DFT results

Rb2CuTaS4 [Fddd] by r²SCAN+rVV10 -> net magnetic moment μ 0.00 μB/atom
In3TaSe2 [P-6m2] by r²SCAN+rVV10 -> formation energy per atom -0.48 eV/atom
rock-salt ZrN [Fm-3m] by PBEsol -> formation energy per atom -1.93 eV/atom [experiment: formation enthalpy = -364.91 kJ/mol, or -1.891 eV/atom (298 K)]
TlGe2IBr4 [I4/mcm] by HSE06 -> computed band-gap energy 2.14 eV
Zr2TcAg [P4/mmm] by isotropic Eliashberg theory in PBEsol -> superconducting transition temperature from isotropic Eliashberg theory 2.7 K
rutile MgF2 [P42/mnm] by r2SCAN -> mean atomic volume 10.8 Å^3/atom [experiment: volume = 10.73 Å³/atom (diffraction)]
Na3AlTa2O8 [Pmc21] by r2SCAN -> density ρ 5.86 g/cm^3, atomisation energy per atom 6.11 eV/atom
InHfF7 [Amm2] by r2SCAN -> mean atomic volume 16.1 Å^3/atom